Simulation summary

compound & space group & case & functional & V/N [Å3/atom] & measured \\
\hline
4H-SiC & P63mc & +0.75% biaxial strain in the (0001) plane & non-SCC DFTB (tight binding) & 10.7 & unstrained SiC (R3m): volume = 10.33 Å³/atom (diffraction) \\